First-principles data

Compound & Space group & System & Method & Remark & Result & observed \\
\hline
ordered W₀.₇₅Mo₀.₂₅ & Fm-3m & (1 1 1) face & r2SCAN meta-GGA & - & surface formation energy 3.6 J/m² & - \\
layered perovskite Sr₂MoO₄ & I4/mmm & compare: elements & DFT (PBEsol) & - & GGA-PBEsol atomic volume 13.75 Å³/atom; energy of formation ΔE_f (GGA-PBEsol) -2.585 eV per atom; maximum atomic moment m_max at the PBEsol level 0.00 Bohr magnetons & - \\
HoCoSi & P4/nmm & - & revTPSS & 4f moments left out & net magnetization 0.0 μB per atom & - \\
Sr₁₅MgSn₁₆O₄₈ & I-42m & - & HSE06 hybrid DFT & - & net magnetization 0.0 μB per atom & - \\
CsCuHfSe₃ & Cmcm & - & r2SCAN+rVV10 & - & net magnetization 0.0 μB per atom & - \\
Zr₂Ni₃Al₅ & R3m & - & r2SCAN meta-GGA & - & heat of formation -0.6 eV per atom & - \\
ErMn2O5 & Pbam & - & r2SCAN+U & - & V/N 11 Å³/atom & volume 10.78 Å³/atom (diffraction) \\
K₃Au₃Ga & C2/m & - & r2SCAN meta-GGA & - & mass per unit volume 6.41 g/cm3; energy relative to the most stable decomposition products 19 meV per atom; energy of cohesion 2.56 eV per atom; D(E_F) 0.35 per eV per atom & - \\
ordered V₃Ge₀.₅Si₀.₅ & Pm-3 & (1 0 0) face & DFT (PBEsol) & - & surface formation energy 2.6 J/m² & - \\
WRu₃ & P6₃/mmc & isolated Ag impurity & r2SCAN meta-GGA & - & E_sol(Ag) 1.29 eV; enthalpy of dissolution per Ag atom at saturation 1.29 eV; change in supercell volume due to one Ag atom 2.5 Å³ & - \\
CaSc₂O₄ & Fd-3m & - & r2SCAN+rVV10 & - & computed band gap 4.3 eV & - \\
beta-Ga₂O₃ & - & Cu replacing Ga & the study of a defect in DD-RSH-CAM (with r2SCAN's lattice and size correction) & - & defect acceptor level above the VBM (DD-RSH-CAM) 2.58 eV; depth of the deepest CTL from the closest band edge (DD-RSH-CAM functional) 2.58 eV & - \\
RhAl₃₁Bi₁₆Sb₁₆ & C2 & (1 0 1) face & r2SCAN+rVV10 & - & surface formation energy 0.8 J/m² & - \\
CuAu-ordered GaAlAs2 & P-4m2 & neutral Al vacancy & r2SCAN+rVV10 & - & ΔM_tot per vacancy 2.6 Bohr magnetons & - \\
ZnAlSbTe & Pmn2₁ & - & r2SCAN+rVV10 & - & V/N 29 Å³/atom & - \\
FeCo2B & Pnma & (121) surface & r2SCAN meta-GGA & - & surface formation energy 2.7 J/m² & - \\